Simulation summary

r2SCAN run on T′-La2CuO4 (I4/mmm), +3.6% shear strain between [001] and [110] finished: average distance from each atom to its closest neighbor = 2.205 angstrom, d_min(O–first shell) = 1.996 angstrom, maximum distance from O to its first-shell neighbors = 2.379 angstrom
PBEsol run on Ca-Co-Ni-Ga compound CaCoNi2Ga4 (R-3m) finished: unit-cell parameter a = 3.993 angstrom, cell parameter along the c axis = 26.66 angstrom, density = 6.704 g/cm3, average distance from each atom to its closest neighbor = 2.512 angstrom
r²SCAN+rVV10 run on vanadium molybdenum oxide (VMo2O8) (P-3m1) finished: heat of formation = -2.23 eV atom⁻¹
HSE06+BSE run on Mg2S2SeTeZn2 (Pm), lattice parameters set to Mg2Cd2S2TeSe values finished: median of the energy distribution of optical transitions = 4.885 eV
PET-OMat-S (machine-learned potential) run on HfMn2Cu (P4/mmm) finished: shear modulus (VRH average) = 42.11 GPa, VRH Young's modulus = 111.2 GPa, stiffness matrix element C11 = 141.5 GPa, stiffness matrix element C12 = 119.2 GPa, stiffness matrix element C13 = 70.26 GPa, stiffness matrix element C33 = 139.3 GPa
MACE-MPA-0 (machine-learned potential) run on Co2Pd (P-3m1) finished: volume per atom = 12.7 Å³ per atom
r2SCAN run on zinc metasilicate (ZnSiO3) (R-3c) finished: heat of formation = -2.30 eV atom⁻¹; vs measured: ZnSiO3 (phase not stated): formation enthalpy -1260 kJ/mol (298 K)
r2SCAN run on L10 FeNi finished: volume per atom = 11.2 Å³ per atom; vs measured: volume 11.49 Å³/atom (diffraction)
PBEsol run on calcium indium iodide (CaIn2I4) (C2/m) (remark: without LO-TO splitting) finished: highest optical phonon frequency at Γ = 183 cm-1
PBEsol run on lithium tin iodide (Li2SnI4) (P-1), C2/m site ordering finished: unit-cell parameter a = 4.384 angstrom, b lattice parameter = 7.321 angstrom, cell parameter along the c axis = 8.142 angstrom, density = 4.651 g/cm3, average distance from each atom to its closest neighbor = 2.917 angstrom
PBEsol run on YCuSnS3 (P21/m), +3% biaxial strain in the (001) plane finished: calculated bandgap energy = 1.15 eV
rVV10 run on Br4Cd2I4PbSn (P-1), (100) biaxial strain, ε = +1.5% finished: direction-averaged hole mass mh (harmonic mean) = 1.344 m₀, energy relative to the unstrained structure = 1.699 meV atom⁻¹, mean in-plane stress σ∥ (positive = tensile) = 0.489 GPa
PBEsol run on AuPd2SnBi (P3m1) finished: volume per atom = 22.4 Å³ per atom
r2SCAN run on Ag8Ge3S12Si (P1) finished: me* = 0.23 m₀
GLLB-SC run on Ge6SSe4Te (Cm) (remark: doubtful) finished: me* = 0.25 m₀
OFR2 run on delta-tungsten mononitride (P-6m2), [0001], [1-100] shear strain component = +4.5% finished: calculated bandgap energy = 0.00 eV
SG4 run on Lu-Cu-Bi compound LuCuBi2 (P4/nmm), lattice parameters set to LuCuSb2 values finished: electronic density of states near the Fermi level (within about 0.2 eV) = 0.260 states/eV per atom
WC run on AsPSr (Pna21) finished: direction-averaged hole mass mh (harmonic mean) = 1.303 m₀
optPBE-vdW run on Se5TeTi2Zr (P3m1), (0001) biaxial strain, ε = +3% (remark: doubtful: the average over energy may be far from the value at the Fermi level itself, and can even change the other way) finished: electronic density of states near the Fermi level (within about 0.2 eV) = 0.285 states/eV per atom
HSE06 run on zinc oxide (ZnO) (P3m1), [11-20] axis strained uniaxially by -2.4% finished: calculated bandgap energy = 2.38 eV; vs measured: unstrained ZnO (hexagonal): band gap 3.2 eV (300 K, direct)
r²SCAN-L run on Ba2V2O5 (P4/mmm) finished: volume per atom = 13.7 Å³ per atom
PBEsol run on Co-Ga-In compound Co3Ga2In2 (R-3m) finished: volume per atom = 14.6 Å³ per atom
rVV10 run on hexagonal ditungsten trinitride, pressure: 1.5 GPa finished: electronic density of states near the Fermi level (within about 0.2 eV) = 0.401 states/eV per atom
r²SCAN+rVV10 run on dry ice (carbon dioxide) (remark: doubtful) finished: unit-cell parameter a = 5.442 angstrom; vs measured: a = 5.63 Å (C2 type)
PBEsol run on Fr2AsOF5 (I4mm), -2.4% uniaxial strain along [110] (remark: doubtful) finished: direction-averaged hole mass mh (harmonic mean) = 2.385 m₀
OFR2 run on Fe3C (R-3c), spins up-up-down finished: magnetic moment per atom = 0.44 μ_B/atom; vs measured: Fe3C (cementite, Pnma): saturation moment per atom 1.2 μB (291 K, average per Fe atom at 18 C)
r2SCAN run on strontium ruthenium iron oxide (Sr3RuFe2O9) (P-3m1), (11-20) biaxial strain, ε = +0.5% finished: unit-cell parameter a = 5.516 angstrom, cell parameter along the c axis = 6.785 angstrom, density = 5.778 g/cm3, average distance from each atom to its closest neighbor = 2.101 angstrom, d_min(Sr–first shell) = 2.742 angstrom, maximum distance from Sr to its first-shell neighbors = 2.783 angstrom
PBEsol+D3 run on Mg6SSeTe4 (P3m1), [0001], [11-20] shear strain component = +3.38% finished: me* = 0.22 m₀
LMBJ run on magnesium gallium oxide (Mg3Ga2O6) (R3m) (remark: doubtful) finished: direction-averaged hole mass mh (harmonic mean) = 3.193 m₀
PBEsol run on Np-Fe compound NpFe2 (Fd-3m) finished: density = 14.72 g/cm3, average distance from each atom to its closest neighbor = 2.543 angstrom, unit-cell parameter a = 6.803 angstrom, mean bond length between the Fe site and its 6 nearest neighbours = 2.405 angstrom; vs measured: a = 7.144 Å (diffraction)
r²SCAN+D3(BJ) run on C4H10F4PbS2 (P21/c) finished: heat of formation = -0.67 eV atom⁻¹
r2SCAN run on C5Si3VW (P3m1) finished: heat of formation = 0.02 eV atom⁻¹